Task: estimate the HISS result for LuScGa4S8 in C2/m.
Answer: average DOS within approximately ±0.4 eV of the Fermi level 0.239 states/eV per atom

Task: estimate the DFT-PBEsol result for TiMo6 in R-3m, no. 166.
Answer: bulk resistivity at room temperature 6.5 μΩ cm

Q: What does rVV10 give for 2H-vanadium ditelluride?
A: The volume per atom is 26.6 Å³/atom.
As measured, VTe2 (C2/m) has a volume of 24.47 Å³/atom (diffraction).

Q: What does DFT-HSE06 give for TaAl2Cu in P4/mmm?
A: The average DOS within approximately ±0.2 eV of the Fermi level is 0.199 states/eV per atom and the Fermi velocity averaged over the Fermi surface is 7.893 10⁵ m/s.

Task: estimate the DFT-HSE06 result for K2SnHfTe4 in P2/m, no. 10.
Answer: computed bandgap energy 0.47 eV

Q: What does DFT-r2SCAN give for FeCuN in P4/nmm, no. 129 (remark: doubtful)?
A: The arithmetic mean of the Voigt and Reuss shear moduli is 65.30 GPa, the VRH-averaged elastic modulus E is 172.7 GPa, the elastic stiffness c11 is 310.8 GPa, the elastic stiffness c12 is 126.7 GPa, the elastic stiffness c13 is 116.2 GPa and the elastic stiffness c33 is 178.6 GPa.

Task: estimate the DFT-PBEsol result for Cs2Na2Mg4SbAs3 in I4mm (-3.6% biaxial strain in the (001) plane, other dimensions held) (remark: doubtful).
Answer: direction-averaged optical dielectric constant 7.620 and polarization-averaged long-wavelength refractive index 2.760

Task: estimate the DFT-PBEsol result for TiMo3CN3 in Pm-3m, no. 221.
Answer: B0 347 GPa